Calculated properties

## Mn4Ru2Al3Ga3 in I4/mmm
LDA (VWN) results
magnetic moment per atom: 0.77 μB/atom

## Mn₃NPt antiperovskite
BEEF-vdW results
remark: not the ground state
magnetic moment per atom: 2.02 μB/atom

## KNdSe₂ in R3̄m
r2SCAN+SOC results
magnetic moment per atom: 0.75 μB/atom

## Ru2Co3 in C2/m
hybrid DFT (HSE06) results
magnetic moment per atom: 1.46 μB/atom

## NiRh₂V in P4/mmm, with the lattice vectors of TiRh₂Ni
GAM results
magnetic moment per atom: 0.00 μB/atom

## Ba2CrSbSO5 in I4mm
OFR2 results
magnetic moment per atom: 0.30 μB/atom

## B₂Co₂MnNi in Fmm2
AM05 results
magnetic moment per atom: 0.81 μB/atom

## D019 Fe3Sn in P63/mmc
DFT (LDA) results
magnetic moment per atom: 1.52 μB/atom
experiment: net moment 1.7 μB/atom (at 2 K, by SQUID magnetometry, on a single crystal)

## La₃MnN in P4/mmm
PBEsol+SOC results
remark: doubtful
magnetic moment per atom: 0.51 μB/atom

## AuNi₂Ta in I4/mmm, with the lattice vectors of TaRhNi₂
hybrid DFT (HSE06) results
magnetic moment per atom: 0.10 μB/atom

## FeInRh₂ in P4/mmm, uniaxially strained by -1.5% along [100]
DFT-PBEsol results
magnetic moment per atom: 1.06 μB/atom

## Ba₄CuO₆Zn in C2/m
r2SCAN+rVV10 results
magnetic moment per atom: 0.08 μB/atom

## CaNi₄O₈ in R3̄m, -1.5% strain along the [0001] axis, no transverse cell relaxation
DFT-PBEsol results
magnetic moment per atom: 0.14 μB/atom

## Al₂FeIr₂PdTi₂ in P4̄m2
AM05 results
magnetic moment per atom: 0.07 μB/atom

## Al₃Co₂Mn in Cmmm
hybrid DFT (HSE06) results
remark: not the ground state
magnetic moment per atom: 0.00 μB/atom

## MnNbTa in Imma
rev-vdW-DF2+SOC results
magnetic moment per atom: 0.29 μB/atom

## Ni5AuAg2 in Fmm2
DFT-PBEsol results
magnetic moment per atom: 0.24 μB/atom

## Mn₃Ti₂Y in P4/mmm
DFT-PBEsol results
magnetic moment per atom: 0.59 μB/atom

## Ba₂IrNiO₆ in Fm3̄m
SCAN results
magnetic moment per atom: 0.50 μB/atom

## Ca₂FeO₆W in Fm3̄m
AM05 results
remark: doubtful: the run may have ended in a false, metastable or unconverged electronic or spin state
magnetic moment per atom: 0.20 μB/atom

## CoBi2O6 in P-31m, +1.6% uniaxial strain along [0001]
hybrid DFT (HSE06) results
magnetic moment per atom: 0.33 μB/atom

## Fe₅Hf in F4̄3m, P = 7.5 GPa
DFT (LDA) results
magnetic moment per atom: 1.36 μB/atom

## S₅TeTi₂W in P3m1, with the lattice vectors of WMo₂S₅Te
TASK results
magnetic moment per atom: 0.11 μB/atom

## MnNiO₆Pd in P312
DFT-PBEsol results
magnetic moment per atom: 0.33 μB/atom